intermetallic TaPd (#129); GGA-PBEsol; intrinsic resistivity at 300 K 15.5 μΩ-cm
intermetallic Ru2Al3 (#139); r²SCAN; unit cell dimension a 3.078 Å; c 14.27 Å; crystallographic density Dx 6.954 g/cm^3; mean NN distance 2.540 Å; shortest Ru–neighbor distance in the first coordination shell 2.512 Å; maximum first-shell bond length around ruthenium 3.078 Å
intermetallic NbRhIr2 (#123); GGA-PBEsol; C13 229.4 GPa; C33 516.7 GPa; C44 246.1 GPa; intraband plasma frequency ωp (isotropic average) 5.665 eV; bare in-plane plasma frequency ωp,ab 5.786 eV; free-carrier plasma energy in the c direction 5.416 eV
MgLaPt2Al2 (P-3m1); HSE06; electronic density of states near the Fermi level (within about 0.2 eV) 0.441 states/eV per atom
L12 Pt3Ag (#221), biaxial ε∥ = +2.4%, (001) plane; vdW-DF3-opt2; volume per atom 15.8 A^3/atom [measured: unstrained Pt3Ag (Pm-3m): volume 14.83 Å³/atom (diffraction)]
MgAlGaSnAs4 (I-4), at 4 GPa; N12; frequency of the lowest Γ-point optical mode (negative values denote imaginary frequencies) 59.25 1/cm
Li2TlAsS4 (#121); GGA-PBEsol (remark: without LO-TO splitting); ω_max(Γ) 393 1/cm
Ag2CdGeSeTe3 (#8), -1% uniaxial strain parallel to [100]; SG4; volume per atom 29.6 A^3/atom